First-principles data

r2SCAN+rVV10 gives Mg2Cd8Sb3As17 [C2] a cell volume per atom of 26 Å^3/atom.

DFT (r2SCAN) predicts that tetragonal ReGa2Ge [P4_2/mnm, tetragonal] has a cell volume per atom of 18 Å^3/atom.

DFT (r2SCAN) predicts that orthorhombic LiZnGaAs2 [Fdd2, orthorhombic] has a cell volume per atom of 19 Å^3/atom.

r2SCAN+rVV10 predicts that cubic Hg2SbOF6 [Fd-3m, cubic] has a cell volume per atom of 14 Å^3/atom.

DFT (r2SCAN) gives rhombohedral Zr6CBr12 [R-3, rhombohedral] a cell volume per atom of 27 Å^3/atom.

DFT (r2SCAN) predicts that orthorhombic Sn2GeTe3 [Pnma, orthorhombic] has a cell volume per atom of 32 Å^3/atom.

DFT (r2SCAN) predicts that hexagonal BaRu3Ge2 [P6/mmm, hexagonal] has a cell volume per atom of 19 Å^3/atom.

DFT (r2SCAN) predicts that cubic Zn2Ge3O8 [P4_332, cubic] has a cell volume per atom of 11 Å^3/atom. In the lab, it shows a volume of 10.65 Å³/atom (diffraction).

r2SCAN+U gives monoclinic Fe2Cr3O12 [P2_1/c, monoclinic] a cell volume per atom of 14 Å^3/atom.

r2SCAN+rVV10 predicts that SnGeSeS [R3m] has a cell volume per atom of 25 Å^3/atom.

r2SCAN+rVV10 gives monoclinic CoTaO4 [P2_1/c, monoclinic] a cell volume per atom of 10 Å^3/atom.

r2SCAN+U predicts that Cu4Ti3O8 [R-3m] has a cell volume per atom of 12 Å^3/atom.

DFT (PBEsol) gives Mg5Sn3(CN2)2N6 [R-3m] a cell volume per atom of 11 Å^3/atom.

DFT (r2SCAN) predicts that rhombohedral sodium tantalate (NaTaO3) [R3c, rhombohedral] has a cell volume per atom of 12 Å^3/atom. Experiment gives NaTaO3 (Pnma) a volume of 11.74 Å³/atom (diffraction).

DFT (r2SCAN) predicts that Y3Rh [Pnma] has a cell volume per atom of 27 Å^3/atom.

DFT (r2SCAN) predicts that orthorhombic NaTiO2 [Pmmn, orthorhombic] has a cell volume per atom of 11 Å^3/atom.

r2SCAN+rVV10 predicts that NaHoS2 [R-3m] has a cell volume per atom of 22 Å^3/atom. As measured, it has a volume of 22.39 Å³/atom (293 K, diffraction).

DFT (r2SCAN) predicts that Ba3C6NF2 [R3m] has a cell volume per atom of 16 Å^3/atom.

DFT (r2SCAN) gives monoclinic Ni8AlGe3 [Pm, monoclinic] a cell volume per atom of 11 Å^3/atom.

DFT (r2SCAN) predicts that PdH [Pbam] has a cell volume per atom of 9 Å^3/atom. Measurements on PdH (Fm-3m) find a volume of 8.12 Å³/atom (diffraction).

DFT (r2SCAN) predicts that monoclinic NiPt3Si4 [P2_1/m, monoclinic] has a cell volume per atom of 14 Å^3/atom.

DFT (r2SCAN) gives BaLaMgTaO6 [P21] a cell volume per atom of 13 Å^3/atom.

DFT (r2SCAN) predicts that orthorhombic IrBeB3 [Pmn2_1, orthorhombic] has a cell volume per atom of 8 Å^3/atom.

DFT (r2SCAN) gives trigonal Hf2ZrC3 [P-3m1, trigonal] a cell volume per atom of 13 Å^3/atom.